[HSE06] trigonal RhKTe2 (P-3m1): computed minimum direct energy gap = 1.510 eV
[SevenNet-0 (machine-learned potential)] Sn2AsSe (R-3m), on the lattice of Sn2AsTe: softest optical mode frequency at q = 0 (negative if unstable) = -88.27 cm-1
[PET-OMat-S (machine-learned potential)] trigonal CV2 (P-3m1): mean atomic volume = 10.9 Å³/atom; vs lab value: CV2 (Pbcn): volume = 10.99 Å³/atom (diffraction)
[r2SCAN] CdSnS2 (C2/m), -2.4% biaxial strain in the (001) plane: mean atomic volume = 21.9 Å³/atom
[r2SCAN] W3Ta (Ama2): bulk resistivity at room temperature = 34.1 micro-ohm cm
[DD-r2SCANH+SOC] monoclinic PbSn2Ca3Te6 (C2/m), biaxially strained by +1% in the (001) plane, cell otherwise fixed: computed bandgap = 0.25 eV
[r2SCAN] orthorhombic Sc2SSe2 (Immm): computed bandgap = 0.76 eV
[PBEsol on HSE06 bands + SOC] rhombohedral ordered Ga0.5Al0.5N (R-3m), +3% [0001]/[1-100] shear strain: isotropic average of the electron mobility at T = 300 K = 525.1 cm2/V·s; vs lab value: Ga0.5Al0.5N (alloy, P63mc): electron mobility = 74 cm²/(V s) (film, 4.4e+18 carriers per cm³, n-type, Si-In co-doped)
[r2SCAN+D3(BJ)] orthorhombic TiYNO2 (I212121): softest optical mode frequency at q = 0 (negative if unstable) = 57.45 cm-1, ε∞ (isotropic average) = 7.162, mean long-wavelength refractive index = 2.676
[PBEsol] trigonal Cd3STe2 (P-3m1), lattice fixed to that of Ca3STe2: density of states within about 0.2 eV of the Fermi energy = 0.395 states/eV per atom
[PET-OMat-S (machine-learned potential)] Li2ZrP2 (P-3m1): softest optical mode frequency at q = 0 (negative if unstable) = 145.4 cm-1
[PBEsol] delafossite CuYO2 (R-3m), uniaxial strain ∥ [11-20]: +2%, transverse dimensions constant: softest optical mode frequency at q = 0 (negative if unstable) = 122.5 cm-1, ε∞ (isotropic average) = 5.022, mean long-wavelength refractive index = 2.241